Computed values

Within DFT-PBE, NaCl-type NaBr(110) surface (6.4-Å-thick slab) is found to have an electron affinity χ of 2.42 eV. In the lab, NaBr (Fm-3m) shows an electron affinity of 0.4 eV (experimental parameter quoted from the review by Poole et al.).

Within DFT-PBE, ZnSnO3(100) surface (C2/m) (12.6-Å-thick slab) is found to have an electron affinity χ of 5.54 eV.

The (110) surface of chalcopyrite ZnSiP2 (I-42d) (7.6 Å film) was studied in DFT-r2SCAN, where its electron affinity χ equals 4.61 eV.

A film with its surfaces parallel to the (001) planes of ScN (ca. 9 Å thick, outermost scandium exchanged for aluminum) was studied in HSEsol, where its electron affinity χ equals 4.54 eV.

A freestanding sheet of Sb4SSe2Te3 (Cm) (1-layer) was studied in PBE+D3(BJ) (remark: doubtful), where its electron affinity χ equals 4.12 eV.

Within DFT-HSE06, TiSiC2(11-20) surface (P3m1) (6.4-Å-thick slab) is found to have an electron affinity χ of 3.25 eV.

A sheet of WTeS (C2/m) (1 layer) was studied in RPBE, where its electron affinity χ equals 3.15 eV.

scheelite-type NaReO4(001) surface (11.5-Å-thick slab) was studied in r2SCAN+rVV10, where its electron affinity χ equals 4.60 eV.

Within DFT-PBE, the (10-10) surface of GaF3 (R-3c) (4.3 Å film) is found to have an electron affinity χ of 5.57 eV.

Within HSE06@PBE, tetragonal MgH2(001) surface (15.0-Å-thick slab) is found to have an electron affinity χ of 1.72 eV.

Within HSE06@PBE, t-HfO2(100) surface (9.0-Å-thick slab) is found to have an electron affinity χ of 1.46 eV. Measurements on HfO2 (phase not stated) find an electron affinity of 2.7 eV.

The (100) surface of Zn2SeTe (Pmn21) (4.1 Å film) was studied in DFT-PBEsol, where its electron affinity χ equals 3.04 eV.

Within DFT-PBEsol, a freestanding sheet of Ga2SeS (remark: doubtful) is found to have an electron affinity χ of 3.83 eV.

A freestanding sheet of bulk Janus 3R-MoSSe (2L) was studied in PBE+D3(BJ) (remark: doubtful), where its electron affinity χ equals 4.84 eV.

The (10-10) surface of hexagonal diamond Si (P63/mmc) (13.3 Å film, hydrogen-capped) was studied in DFT-PBE, where its electron affinity χ equals 3.82 eV.

A freestanding sheet of HfSnTeSSe2 was studied in RPBE (remark: doubtful), where its electron affinity χ equals 5.67 eV.